Calculated properties

LiBeAs (space group P4/nmm) / r2SCAN meta-GGA / mean atomic volume 14.4 Å^3/atom; vs measured: volume 14.57 Å³/atom (diffraction)
SrNi4O8 (space group R-3m) / r2SCAN+U / mean atomic volume 12.8 Å^3/atom
MgCo2O3 (space group Cmmm) / HSE06 hybrid DFT / mean atomic volume 9.5 Å^3/atom
Fe3Pt4 (space group R3) / r2SCAN meta-GGA / mean atomic volume 14.2 Å^3/atom
SrHfO3 (space group Pnma) / r2SCAN meta-GGA / mean atomic volume 13.7 Å^3/atom
TlAgPb2Te2 (space group P3m1) / r2SCAN+rVV10 / mean atomic volume 36.8 Å^3/atom
Mg3Cd2O5 (space group P21/m) / r2SCAN meta-GGA / mean atomic volume 11.0 Å^3/atom
CdMn2UO6 (space group P-1) / r2SCAN+U / mean atomic volume 13.7 Å^3/atom
AuGa2 (space group Fm-3m) / r2SCAN meta-GGA / mean atomic volume 18.9 Å^3/atom; vs measured: volume 18.57 Å³/atom (diffraction)
Cu2TaO4 (space group I41/amd) / r2SCAN meta-GGA / mean atomic volume 12.6 Å^3/atom
GeS4 (space group P21) / r2SCAN+rVV10 / mean atomic volume 26.5 Å^3/atom
Bi2WO7 (space group Pca21) / r2SCAN+rVV10 / mean atomic volume 14.2 Å^3/atom
InVO3 (space group Cc) / r2SCAN+U / mean atomic volume 11.3 Å^3/atom
Co2FeSbO6 (space group Pna21) / r2SCAN+U / mean atomic volume 11.2 Å^3/atom
InGaSe (space group C2/m) / r2SCAN+rVV10 / mean atomic volume 26.3 Å^3/atom
BaSO4 (space group P6222) / r2SCAN meta-GGA / mean atomic volume 19.5 Å^3/atom; vs measured: BaSO4 (Pnma): volume 14.44 Å³/atom (293 K, diffraction)